formula; symmetry; theory; V/N [Å^3/atom]; experiment
ScGa3In2N6; Pm; PET-OMat-S (machine-learned potential); 11; -
Ge3Si; R3m; PBEsol+D3(BJ)-ATM; 22; -
pyrite-type ZnSe2; -; MACE-MPA-0+D3(BJ) (machine-learned potential); 21; -
Ga4AlN3P2; R3m; MACE-MPA-0 (machine-learned potential); 15; -
Al3GaSb4; R3m; PET-OMat-S (machine-learned potential); 30; -
orthorhombic NiSi; Pnma; DFT (PBE); 12; volume = 12.10 Å³/atom (diffraction)
spinel CdY2Se4; -; r2SCAN meta-GGA; 29; -
zinc-blende AlAs; -; r2SCAN meta-GGA; 23; volume = 22.67 Å³/atom (diffraction)
Ga2In2Sb3P; R3m; DFT (PBE); 31; -
SnZnPAs; Cc; PET-OMAD-S (machine-learned potential); 24; -
Ge3Si3N8; Imm2; DFT (PBEsol); 9; -
coloradoite (HgTe); -; BLYP; 40; volume = 33.70 Å³/atom (diffraction)
NaRbH2; P4/mmm; DFT (PBEsol); 21; -
Sb8S6Te5Se; Pm; PBE+D3(BJ); 28; -
ScGe2SbSe5; P3m1; rev-vdW-DF2; 24; -
W2B; I4/mcm; r2SCAN meta-GGA; 12; volume = 12.26 Å³/atom (diffraction)
ZnHg2Te3; Imm2; PET-OMat-S (machine-learned potential); 34; -
Zn2La; Imma; DFT (PBEsol); 21; volume = 23.00 Å³/atom (diffraction)
CsKRb2Zr2F12; P3m1; r2SCAN meta-GGA; 17; -
V2Ru3Zr3Si; P-6; r2SCAN meta-GGA; 16; -
Ga3AlTe2SeS; P3m1; PBE+D3(BJ); 27; -
MoW2HfN4; Pm; r2SCAN meta-GGA; 11; -
AgMg; R-3m; MACE-MPA-0 (machine-learned potential); 18; AgMg (Pm-3m): volume = 18.16 Å³/atom (diffraction)
Mg2SiGeO6; Cm; DFT-LDA; 9; -